Computed values

We ran PET-OMat-S (machine-learned potential) on tellurium (Pm-3m) (P = 1.5 GPa) and found that its K0 is 58 GPa. Experiment gives Te (P3121) at ambient pressure a bulk modulus of 23 GPa (measurement temperature between 1 and 300 K).

When Ga2MnPt (P4/mmm) is calculated with WC (remark: not the ground state), the average DOS within approximately ±0.2 eV of the Fermi level is 0.527 states/eV per atom, the Fermi-surface average of vF is 3.885 10⁵ m/s, the degree of spin polarisation around EF is -41.49 %, the maximum atom-resolved spin moment is 2.229 μB, the MAE per atom (> 0 for easy axis) is 0.203 meV atom⁻¹ and the magneto-crystalline anisotropy energy (MAE) per volume (positive values favour an easy axis) is 2.346 MJ/m³.

When ordered Ba0.5Ca0.5NiSi (P4mm) is calculated with HSE, the calculated band gap is 0.0 eV.

We ran optB88-vdW on RuAl2 (Fddd) and found that its cell volume per atom is 14 Å3/atom.

When CrSBr (C2/m) is calculated with r2SCAN+rVV10, the hole effective mass mh* harmonically averaged over directions is 2.446 m₀ and the maximum atom-resolved spin moment is 2.928 μB. As measured, CrSBr (orthorhombic FeOCl-type, Pmmn) has an ordered moment of 3.09 μB (for Cr, 1.8 K, neutron powder diffraction).

When titanium ditelluride (Pa-3) is calculated with LDA (VWN) (remark: doubtful: the result may owe much to the strain of another method's geometry), the total magnetic moment per atom is 0.2 μB per atom.

When C6H4BrNO (P21) is calculated with DSH, the calculated lowest direct bandgap is 4.043 eV.

When YCoGeSi (Cmcm) is calculated with r²SCAN, the cell volume per atom is 17 Å3/atom.